First-principles data

- C14H12O2 (space group P-1, triclinic): r2SCAN+rVV10 volume 9.5 A^3/atom
- Ca2NiIrZn (space group Imm2, orthorhombic): DFT-r2SCAN volume 19.5 A^3/atom
- YMg2Pt9 (space group R-3m, rhombohedral): DFT-r2SCAN volume 17.6 A^3/atom
- TlBe2NpCl8 (space group R-3, rhombohedral): r2SCAN+U volume 25.5 A^3/atom
- Cs2Cu2CrS4 (space group P42/mcm, tetragonal): DFT-r2SCAN volume 24.5 A^3/atom
- CuSnSeF (space group P4/nmm, tetragonal): DFT-r2SCAN volume 17.7 A^3/atom
- Ca2Al3 (space group Fdd2): DFT-r2SCAN volume 24.5 A^3/atom
- MnPd4Bi (space group C2/m): DFT-r2SCAN volume 16.6 A^3/atom
- CsHoSnCl6 (space group P312, trigonal): r2SCAN+rVV10 volume 36.0 A^3/atom
- Y5IrZn4 (space group P4/mmm, tetragonal): DFT-r2SCAN volume 22.0 A^3/atom
- MoNiPt2 (space group I4/mmm, tetragonal): DFT-r2SCAN volume 14.0 A^3/atom
- KLi2OsBr8 (space group P-1, triclinic): r2SCAN+rVV10 volume 29.4 A^3/atom
- Zr2Rh2Ge (space group C2/c, monoclinic): DFT-r2SCAN volume 17.4 A^3/atom
- CaScAu2Si2 (space group P-6m2, hexagonal): DFT-r2SCAN volume 19.2 A^3/atom
- SrFe(AsO4)2 (space group C2/m, monoclinic): r2SCAN+U volume 13.3 A^3/atom
- CoInTaSe3 (space group P21/m, monoclinic): DFT-r2SCAN volume 22.7 A^3/atom
- Ba2ZnGeN (space group P21/m): r2SCAN+rVV10 volume 26.4 A^3/atom
- NiRhSe4 (space group P2/m, monoclinic): r2SCAN+rVV10 volume 18.7 A^3/atom
- Ca3PtGa3Si2 (space group P-62m): DFT-r2SCAN volume 19.7 A^3/atom
- GdScCl6 (space group C2, monoclinic): r2SCAN+rVV10 volume 28.2 A^3/atom
- Pd8Ga2Al (space group Immm, orthorhombic): DFT-r2SCAN volume 14.9 A^3/atom
- marcasite chromium diantimonide: DFT-r2SCAN volume 23.4 A^3/atom [measured: volume = 22.59 Å³/atom (diffraction)]
- Ni2Ru (space group C2/m, monoclinic): DFT-r2SCAN volume 11.6 A^3/atom
- Rb2Hg2SnTe4 (space group C2/m, monoclinic): r2SCAN+rVV10 volume 35.5 A^3/atom